Simulation summary

AuCuFe2Bi2 (P-4m2) was studied in DFT-PBE, where its magnetization M equals 0.8 μB/atom.
Mn2AuZn (P4/mmm) ([001] axis strained uniaxially by -1.5%) was studied in DFT-PBE, where its magnetization M equals 0.0 μB/atom.
Within DFT (r2SCAN), Ca2Co2SiO7 (P-42_1m) is found to have a magnetization M of 0.0 μB/atom.
Within DFT (r2SCAN), Li2MgMn3O8 (R-3m) ([0001] axis strained uniaxially by -1.2%) is found to have a magnetization M of 0.6 μB/atom. As measured, Li2MgMn3O8 (P4332) has a net moment of 0.643 μB/atom (roughly, at 1.8 K, by magnetisation measurements, on a polycrystal).
Within PBE+D3(BJ), WReS3Te (P3m1) is found to have a magnetization M of 0.1 μB/atom.
Within vdW-DF-C09, Fe2PtNi9 (P4/mmm) (+3% equibiaxial strain in (001)) is found to have a magnetization M of 0.9 μB/atom.
Within r²SCAN+rVV10, TiBr2 (Fm-3m) is found to have a magnetization M of 0.7 μB/atom.
CeNi5 (P6/mmm) (at 12 GPa, initial structure Cccm) was studied in DFT-PBEsol, where its magnetization M equals 0.1 μB/atom.